formula & symmetry & system & functional & remark & bulk modulus [GPa] & measured \\
\hline
Y-124 (Y-124) & - & - & vdW-DF2, Reuss's bound, as under hydrostatic pressure & - & 87 & bulk modulus = 112 GPa (124, 301 K, high-pressure x-ray diffraction) \\
cesium tetrachloromercurate & Pnma & - & LDA, Reuss's bound, as under hydrostatic pressure & - & 13 & - \\
monoclinic indium niobate & - & - & PBEsol, Reuss's bound at 300 K, on the crystal relaxed again in that & - & 169 & bulk modulus = 179 GPa (wolframite) \\
Cs2W3O12Te & P63 & - & PBE+U, Reuss's bound, as under hydrostatic pressure & - & 34 & - \\
half-Heusler HfCoSb & F-43m & - & DFT-r2SCAN & - & 153 & - \\
zirconium dodecaboride & Fm-3m & - & DFT-HSE06 & - & 246 & bulk modulus = 234 GPa (from elastic constants measured at low temperature) \\
lanthanum zirconate & Fd-3m & - & DFT-HSE06 & - & 172 & bulk modulus = 168 GPa (powder, synchrotron XRD in a diamond anvil cell) \\
CrPdO2 delafossite & - & - & SCAN & - & 195 & - \\
manganese aluminate spinel & Fd-3m & - & revPBE+D3 & D3 may have made this false & 186 & bulk modulus = 200 GPa (single crystal, Brillouin scattering) \\
rock-salt TmTe & Fm-3m & 4f electrons in the valence & PBEsol+U & - & 41 & bulk modulus = 46 GPa \\
fluorite-type Ga2Au & - & - & revPBE+D3 & - & 86 & - \\
hcp yttrium & P63/mmc & - & SCAN & - & 40 & bulk modulus = 41.2 GPa (CRC Handbook value) \\